Calculated properties

Measurements on GeO2 (P42/mnm) find a formation enthalpy of -580.1 kJ/mol (298.15 K). We ran PBEsol+D3(BJ) on argutite (germanium(IV) oxide) (remark: doubtful: it includes the strain energy of another functional's geometry) and found that its energy of formation is -1.68 eV/atom.

When WMoNa$_{4}$O$_{8}$ (space group No. 216) is calculated with DFT-PBE, the energy of mixing from Na2MoO4 and Na2WO4 in the Fd-3m structure is -0.097 meV/atom and the hole mass (harmonic mean over directions) is 4.680 m_e.

We ran DFT-PBEsol on InAl$_{5}$P$_{3}$As$_{3}$ (space group No. 6) and found that its volume is 22.4 Å³/atom.

When the (11-20) surface plane of NiRh$_{2}$Fe (space group No. 187) (3.9 Å film) is calculated with DFT-PBEsol (remark: doubtful), the work function is 4.56 eV.

When a (100) film of Al5P3As2 (about 8 Å thick ({110} on the underlying cubic axes), with N for the outermost As) is calculated with DFT-HSE06, the electron affinity is 3.61 eV.

When the (110) surface plane of rocksalt rubidium bromide (9.7 Å film) is calculated with DFT-PBEsol, the mean distance to the nearest neighbour is 3.327 Å, the distance between the film's outermost nuclei is 7.165 Å and the shortest distance between two atoms is 3.317 Å.

We ran DFT-PBEsol on SnSi2C3 (space group P3m1) and found that its volume is 12.1 Å³/atom.

When a 2D slab of GaInS$_{2}$ (space group No. 160) (1 layer) is calculated with PBE+D3(BJ) (remark: doubtful), the electron affinity is 4.28 eV.

We ran WC on Al$_{2}$GaIn$_{2}$P$_{5}$ (space group No. 8) and found that its theoretical smallest direct gap is 1.606 eV.

In the lab, bulk PdSeS (alloy, Pbca) shows a band gap of 0.65 eV. When the (100) surface plane of PdSeS (space group No. 29) (8.7 Å film) is calculated with DFT-HSE06, the theoretical smallest direct gap is 0.669 eV.

When OsRuTi$_{2}$ (space group No. 225) is calculated with DFT-PBE (remark: doubtful: it includes the strain energy of another functional's geometry), the energy of formation is -0.72 eV/atom.

We ran DFT-r2SCAN on the (010) surface of Si2N2O (space group Cmc21) (11.0 Å film) and found that its electron affinity is 3.08 eV.

We ran DFT (LDA) on the (11-20) surface of TiNbAlC (space group P-6m2) (7.7 Å film) (remark: doubtful: it includes the strain energy of another functional's geometry) and found that its surface energy is 2.99 J/m2.

We ran DFT-PBE on the (110) surface plane of MoGeSi (space group No. 107) (11.5 Å film) (remark: doubtful: it includes the strain energy of another functional's geometry) and found that its surface energy is 1.90 J/m2.

We ran DFT-PBE on I substituting for S (site 1 of 3) in a sheet of TaSn2S3Se3 (1 in 9) and found that its lattice constant a is 3.714 Å, its lattice constant b is 20.30 Å, its height between the outermost atoms is 3.515 Å, its mean distance from the doped site to its 3 nearest neighbours is 3.146 Å and its change in area per atom is 2.803 %.

We ran PBE0+D3(BJ)-ATM on the neutral Ga$_\text{i}$ defect in Al$_{4}$GaInN$_{6}$ (space group No. 8) (24-atom cell) and found that its theoretical gap between filled and empty levels is 1.728 eV, its net spin moment of the cell is 1 μB and its largest spin moment on one atom is 0.150 μB.

We ran PW91 on a (0001) film of Ag (about 14 Å thick, with Fe for the outermost Ag) (remark: doubtful) and found that its net moment is 1.03 μB/atom.

We ran PBE+D3(BJ) on the (11-20) surface of BaSi2 (space group P6/mmm) (4.1 Å film) (remark: doubtful: it includes the strain energy of another functional's geometry) and found that its surface energy is 0.73 J/m2.

As measured, Cd2P3Cl (Cc) has a volume of 22.13 Å³/atom (diffraction). When Cd$_{2}$P$_{3}$Cl (space group No. 15) is calculated with SevenNet-l3i5+D3(BJ) (machine-learned potential), the volume is 21.8 Å³/atom.

As measured, BN (hexagonal, P63/mmc) has a band gap of 5.9 eV. When BN (boron nitride) (space group No. 42) is calculated with LAK, the theoretical band gap is 4.07 eV.

In experiments on PtSi (Pnma), the volume is 14.79 Å³/atom (diffraction). We ran AM05 on MnP-type platinum monosilicide and found that its volume is 14.8 Å³/atom.

We ran DFT-PBEsol on La substituting for Ba (12-fold site) in Ba3SrNb2O9 (space group P-3m1) (1 in 6) (remark: doubtful: the moment doesn't fit the electron count, so bands are partly filled on this k-mesh) and found that its net spin moment of the cell is 0.501 μB and its largest spin moment on one atom is 0.140 μB.

When ZrTiO4 (orthorhombic, Pbcn) is measured, the density is 5.15 g/cm³ (theoretical density from unit cell). When ZrTiO$_{4}$ (zirconium titanate) (space group No. 4) is calculated with DFT-PBE, the density is 5.120 g/cm³, the mean distance to the nearest neighbour is 1.994 Å, the lattice constant a is 5.030 Å, the lattice constant b is 5.091 Å, the lattice constant c is 5.215 Å and the β of the conventional cell is 99.40 °.

When the (010) surface plane of SnCuAg$_{2}$ (space group No. 11) (6.8 Å film) is calculated with DFT-PBEsol, the surface energy is 0.88 J/m2.